[r²SCAN] Ni3Sn-type ZrNi3: Drude plasma frequency in the a direction = 2.1 eV, c-axis plasma frequency = 2.9 eV
[r²SCAN] rhombohedral Ti5CN4 (R-3m): Drude plasma frequency in the a direction = 6.7 eV, c-axis plasma frequency = 6.1 eV
[r²SCAN] rock-salt thorium monocarbide: plasma energy ħω_p = 3.4 eV, root mean square electron velocity on the Fermi surface = 0.47 ×10⁶ m/s, total DOS at the Fermi level (both spins) = 0.40 per eV per atom, total e–ph coupling constant = 0.70, transport EPC parameter = 0.73, energy below which phonons contribute 50% of the transport coupling constant λtr = 28 meV
[r²SCAN] Nb4Co4Si7 (I4/mmm): plasma energy ħω_p = 2.4 eV, root mean square electron velocity on the Fermi surface = 0.24 ×10⁶ m/s, total DOS at the Fermi level (both spins) = 0.50 per eV per atom, total e–ph coupling constant = 0.35, transport EPC parameter = 0.36, energy below which phonons contribute 50% of the transport coupling constant λtr = 23 meV
[r²SCAN] tetragonal Ti3Mn2Pt (P4/mmm): plasma energy ħω_p = 3.3 eV, root mean square electron velocity on the Fermi surface = 0.54 ×10⁶ m/s, logarithmic moment ωln of the Eliashberg function = 18 meV, root-mean-square phonon energy ħω_2 weighted by electron–phonon coupling = 24 meV, electron-phonon coupling constant λ times mean square phonon energy = 61 meV², median phonon energy weighted by α²F(ω)/ω = 21 meV
[PBEsol + SOC] fcc iridium (Fm-3m): plasma energy ħω_p = 10.1 eV, root mean square electron velocity on the Fermi surface = 0.78 ×10⁶ m/s, total DOS at the Fermi level (both spins) = 0.89 per eV per atom, total e–ph coupling constant = 0.40, transport EPC parameter = 0.45, energy below which phonons contribute 50% of the transport coupling constant λtr = 19 meV [measured: electron–phonon coupling constant 0.34 (by McMillan's formula, inverted McMillan formula from Tc and the Debye temperature)]
[PBEsol] orthorhombic Ca2MnAlO5 (Ima2): plasma frequency of the majority-spin carriers = 1.8 eV, majority-spin density of states at the Fermi level = 0.082 per eV per atom, EPC constant λ (majority spin) = 1.31, transport EPC parameter in the majority spin channel = 1.07
[r²SCAN] CsCl-type AuZn: plasma energy ħω_p = 9.7 eV, root mean square electron velocity on the Fermi surface = 1.57 ×10⁶ m/s, total DOS at the Fermi level (both spins) = 0.23 per eV per atom, total e–ph coupling constant = 0.74, transport EPC parameter = 0.92, energy below which phonons contribute 50% of the transport coupling constant λtr = 4.1 meV
[PBEsol] orthorhombic MnCo4Ga3 (Pmmm): plasma frequency of the majority-spin carriers = 2.5 eV, majority-spin density of states at the Fermi level = 0.33 per eV per atom, EPC constant λ (majority spin) = 0.23, transport EPC parameter in the majority spin channel = 0.23, plasma frequency of the minority-spin carriers = 1.6 eV, Fermi-level DOS of minority-spin electrons = 0.15 per eV per atom
[r²SCAN] HfAl4C4 (P-3m1): plasma energy ħω_p = 1.7 eV, root mean square electron velocity on the Fermi surface = 0.39 ×10⁶ m/s, total DOS at the Fermi level (both spins) = 0.09 per eV per atom, total e–ph coupling constant = 0.26, transport EPC parameter = 0.36, energy below which phonons contribute 50% of the transport coupling constant λtr = 42 meV
[r²SCAN] ScAu4 (I4/m): plasma energy ħω_p = 4.7 eV, root mean square electron velocity on the Fermi surface = 0.72 ×10⁶ m/s, logarithmic moment ωln of the Eliashberg function = 11 meV, root-mean-square phonon energy ħω_2 weighted by electron–phonon coupling = 14 meV, electron-phonon coupling constant λ times mean square phonon energy = 44 meV², median phonon energy weighted by α²F(ω)/ω = 9.2 meV
[r²SCAN] rhombohedral Ti5Al2C3 (R-3m): plasma energy ħω_p = 3.5 eV, root mean square electron velocity on the Fermi surface = 0.45 ×10⁶ m/s, total DOS at the Fermi level (both spins) = 0.30 per eV per atom, total e–ph coupling constant = 0.18, transport EPC parameter = 0.19, energy below which phonons contribute 50% of the transport coupling constant λtr = 34 meV
[r²SCAN] DyRu2Si2 (I4/mmm): plasma energy ħω_p = 4.7 eV, root mean square electron velocity on the Fermi surface = 0.59 ×10⁶ m/s, total DOS at the Fermi level (both spins) = 0.41 per eV per atom, total e–ph coupling constant = 0.30, transport EPC parameter = 0.31, energy below which phonons contribute 50% of the transport coupling constant λtr = 16 meV
[r²SCAN] tetragonal Ti4PdZn (P4/mmm): Drude plasma frequency in the a direction = 3.9 eV, c-axis plasma frequency = 2.8 eV
[r²SCAN] orthorhombic tricopper silicide (Cmmm): plasma energy ħω_p = 7.9 eV, root mean square electron velocity on the Fermi surface = 1.01 ×10⁶ m/s, total DOS at the Fermi level (both spins) = 0.27 per eV per atom, total e–ph coupling constant = 0.35, transport EPC parameter = 0.38, energy below which phonons contribute 50% of the transport coupling constant λtr = 19 meV
[r²SCAN] hexagonal Zr3Cu4Si2 (P-62m): plasma energy ħω_p = 2.1 eV, root mean square electron velocity on the Fermi surface = 0.25 ×10⁶ m/s, logarithmic moment ωln of the Eliashberg function = 20 meV, root-mean-square phonon energy ħω_2 weighted by electron–phonon coupling = 24 meV, electron-phonon coupling constant λ times mean square phonon energy = 190 meV², median phonon energy weighted by α²F(ω)/ω = 19 meV
[r²SCAN] cubic Li15Pd4 (I-43d): plasma energy ħω_p = 3.1 eV, root mean square electron velocity on the Fermi surface = 0.45 ×10⁶ m/s, logarithmic moment ωln of the Eliashberg function = 18 meV, root-mean-square phonon energy ħω_2 weighted by electron–phonon coupling = 28 meV, electron-phonon coupling constant λ times mean square phonon energy = 220 meV², median phonon energy weighted by α²F(ω)/ω = 22 meV
[PBEsol] tetragonal CaMnCoGe2 (I-4m2): plasma frequency of the majority-spin carriers = 2.8 eV, majority-spin density of states at the Fermi level = 0.19 per eV per atom, EPC constant λ (majority spin) = 0.27, transport EPC parameter in the majority spin channel = 0.27, plasma frequency of the minority-spin carriers = 1.4 eV, Fermi-level DOS of minority-spin electrons = 0.22 per eV per atom
[r²SCAN] tetragonal BaPd2P2 (P4/mmm): plasma energy ħω_p = 4.5 eV, root mean square electron velocity on the Fermi surface = 0.90 ×10⁶ m/s, logarithmic moment ωln of the Eliashberg function = 14 meV, root-mean-square phonon energy ħω_2 weighted by electron–phonon coupling = 21 meV, electron-phonon coupling constant λ times mean square phonon energy = 150 meV², median phonon energy weighted by α²F(ω)/ω = 11 meV
[r²SCAN] rock-salt yttrium monoselenide (Fm-3m): plasma energy ħω_p = 6.5 eV, root mean square electron velocity on the Fermi surface = 0.88 ×10⁶ m/s, total DOS at the Fermi level (both spins) = 0.50 per eV per atom, total e–ph coupling constant = 0.96, transport EPC parameter = 1.46, energy below which phonons contribute 50% of the transport coupling constant λtr = 8.5 meV
[PBEsol + SOC] hexagonal La5Sb3Br (P63/mcm): Drude plasma frequency in the a direction = 1.6 eV, c-axis plasma frequency = 3.4 eV
[r²SCAN] ε-titanium monoxide: plasma energy ħω_p = 1.9 eV, root mean square electron velocity on the Fermi surface = 0.41 ×10⁶ m/s, logarithmic moment ωln of the Eliashberg function = 34 meV, root-mean-square phonon energy ħω_2 weighted by electron–phonon coupling = 42 meV, electron-phonon coupling constant λ times mean square phonon energy = 170 meV², median phonon energy weighted by α²F(ω)/ω = 35 meV
[r²SCAN] orthorhombic YNiSi (Pnma): plasma energy ħω_p = 3.5 eV, root mean square electron velocity on the Fermi surface = 0.38 ×10⁶ m/s, total DOS at the Fermi level (both spins) = 0.56 per eV per atom, total e–ph coupling constant = 0.45, transport EPC parameter = 0.47, energy below which phonons contribute 50% of the transport coupling constant λtr = 16 meV
[r²SCAN] orthorhombic LaRhGe2 (Cmcm): plasma energy ħω_p = 4.6 eV, root mean square electron velocity on the Fermi surface = 0.62 ×10⁶ m/s, total DOS at the Fermi level (both spins) = 0.43 per eV per atom, total e–ph coupling constant = 0.58, transport EPC parameter = 0.56, energy below which phonons contribute 50% of the transport coupling constant λtr = 12 meV